Within PBEsol, Pd6In3HfGa2 (Cmmm) is found to have a bulk modulus of 146 GPa.
Within mBEEF, cesium hexabromotungstate(V) (R-3m) (biaxially strained by +4.5% in the (0001) plane) is found to have a density of states within about 0.2 eV of the Fermi level of 1.580 states/eV per atom, an energy relative to the unstrained cell of 7.068 meV/atom and a mean in-plane stress, positive in tension of 0.647 GPa.
Within LDA, Li₆SbO₅I (F-43m) (constrained to the Li₆PO₅I lattice) is found to have a calculated smallest direct gap of 2.732 eV.
AuAlS₂ (Pccm) was studied in r2SCAN+D4, where its volume equals 22.3 Å³/atom.
TaMn₂S₆ (C2/m) was studied in PBEsol, where its net magnetic moment equals 0.58 μB/atom.
CoMn₃Ni₄ (P4/mmm) (+2.4% uniaxial strain parallel to [110]) was studied in PBEsol+SOC (remark: not the ground state), where its net magnetic moment equals 0.99 μB/atom.
Within HSE06, Sc3RbCu2O6 (C2/m) is found to have a formation energy of -2.53 eV/atom.
Within PBEsol, AgPt (P4/mmm) (1/1 superlattice) is found to have a volume of 15.7 Å³/atom.
Within r2SCAN, TiPtZn (P-3m1) is found to have a calculated band gap of 0.00 eV.
cubic double perovskite strontium magnesium molybdate was studied in PBEsol, where its volume equals 12.2 Å³/atom. In experiments on Sr2MgMoO6 (P-1), the volume is 12.29 Å³/atom (diffraction).
Within PBEsol, PtAgCu₂ (Cmmm) (remark: without LO-TO splitting) is found to have a highest zone-center phonon frequency of 241 cm-1.
Zn₆STe₅ (C222) was studied in r2SCAN+rVV10, where its hole mass (harmonic mean over directions) equals 0.249 m_e.
Within SevenNet-0 (machine-learned potential), In₆Al₂O (Fm-3m) (constrained to the Sc₆Al₂O lattice) is found to have a lowest optical phonon at the zone centre (negative if imaginary) of -27.98 cm⁻¹.
SrLaAgSeTe₂ (Cmcm) was studied in PET-OMat-S (machine-learned potential), where its volume equals 31.1 Å³/atom.
Within r2SCAN+SOC, Al₂B₃P₄N (R3m) is found to have a volume of 13.9 Å³/atom.
Within LDA, ordered Cs₁.₅Rb₀.₅NaAs (P3m1) (remark: doubtful: it includes the strain energy of another functional's geometry) is found to have a formation energy of -0.39 eV/atom.
Within PBEsol, fluorite-type barium chloride is found to have a mean lattice thermal conductivity at 300 K of 3.129 W/(m K) and a mean lattice thermal conductivity at 300 K with a single isotope of each element of 3.160 W/(m K).
Rb₂AsBr₅ (I4mm) was studied in r2SCAN+D4, where its formation energy equals -1.42 eV/atom.
Within PBEsol, Ti₆BAs₂ (P-62m) (remark: doubtful) is found to have a resistivity from phonons at 300 K (in the basal plane) of 84.45 μΩ cm, a resistivity from phonons at 300 K (along c) of 13.86 μΩ cm, an electron-phonon coupling constant λ of 0.122 and an electrons' mean free path at 300 K of 10.25 nm.
Within r2SCAN+rVV10, ordered Ba₀.₅Sr₀.₅GaSi (Pmm2) (remark: doubtful: it includes the strain energy of another functional's geometry) is found to have an energy of mixing from SrGaSi and BaGaSi in the P-6m2 structure of 10.00 meV/atom.
Y₂Mn₂FeCoGe₄ (C222) was studied in MACE-MPA-0 (machine-learned potential), where its volume equals 16.6 Å³/atom.
Within r2SCAN, Hg₃Al₃S₃IBr₂ (P31m) is found to have a hole mass (harmonic mean over directions) of 0.496 m_e, a shear modulus (Hill average) of 9.92 GPa, a Young's modulus (Hill average) of 25.17 GPa, a highest zone-centre vibration of the computed cell of 493.8 cm⁻¹ and a Poisson's ratio (Hill average) of 0.269.
Within r2SCAN, AgZnVS₃O (P1) is found to have a bulk modulus of 28 GPa.
Within HSE06, Zr₆Al₂GaC₃ (C2/m) is found to have a lowest optical phonon at the zone centre (negative if imaginary) of 92.88 cm⁻¹.
Within PBEsol, BeZn2STe2 (P63mc) (+3% biaxial strain in the (11-20) plane) is found to have a lowest optical phonon at the zone centre (negative if imaginary) of 29.17 cm⁻¹.
Within r2SCAN, Ca₂InIO₆ (R3) is found to have a volume of 15.4 Å³/atom.
Sn₃PtS₄Se₂Te₂ (Cm) was studied in r2SCAN+D3(BJ), where its hole mass (harmonic mean over directions) equals 0.497 m_e, its highest zone-centre vibration of the computed cell equals 301.0 cm⁻¹ and its energy of mixing from Pt2S2SeTe and Sn2S2SeTe in the Pm structure equals -21.64 meV/atom.
Within PET-MAD-S 1.6 (machine-learned potential), ZnCd3Se2Te2 (Amm2) (remark: without LO-TO splitting) is found to have a highest zone-center phonon frequency of 178 cm-1.
Within LDA, CaRh₃GaGe (P-6m2) is found to have a formation energy of -0.70 eV/atom.
BaZrN₂ (P4/nmm) was studied in WC, where its calculated smallest direct gap equals 0.947 eV. In the lab, BaZrN2 (P4/nmm) shows a smallest direct gap of 1.99 eV (298 K, diffuse reflectance).
CaMgAu₂ (P4/mmm) was studied in r2SCAN+SOC, where its volume equals 20.3 Å³/atom.
Within PBEsol on HSE06 bands + spin-orbit coupling, BSe (R-3m) (+2% biaxial strain in the (0001) plane) is found to have an electron mobility at 300 K (mean over directions) of 334.8 cm²/(V s), an electron mobility at 300 K (in the strained plane, on average) of 365.6 cm²/(V s), an electron mobility at 300 K (normal to the strained plane) of 273.2 cm²/(V s), a hole mobility at 300 K (mean over directions) of 385.1 cm²/(V s) and a hole mobility at 300 K (in the strained plane, on average) of 264.7 cm²/(V s).